At the PBEsol level, ScCu2InO4 (space group C2/m) (+2% [001] uniaxial strain) shows a calculated smallest direct gap of 1.268 eV.
At the PBE0@PBE level, wurtzite GaP (space group P6_3mc) shows a calculated smallest direct gap of 2.952 eV. In experiments on GaP (P63mc), the band gap is 2.19 eV (nanostructure, film, 10 K, photoluminescence excitation).
At the r²SCAN+D3(BJ) level, BiSbSe3 (space group Cm) shows a calculated smallest direct gap of 0.378 eV.
At the HSE06@PBE level, SnGe2SiO8 (space group Pmmm) (+1% uniaxial strain along [010]) shows a calculated smallest direct gap of 2.905 eV.